First-principles data

Measurements on unstrained GeO2 (rutile-type, P42/mnm) find a highest zone-centre phonon of 873 cm⁻¹ (300 K, micro-Raman spectroscopy). With GGA-PBEsol, we obtain for rutile GeO<sub>2</sub> (+1% biaxial strain in the (001) plane, other dimensions held) (remark: without LO-TO splitting) a highest zone-center phonon of 793 cm-1.
Calculations on LiCaP [P-62m] with GGA-PBEsol (remark: without LO-TO splitting) yield a highest zone-center phonon of 398 cm-1.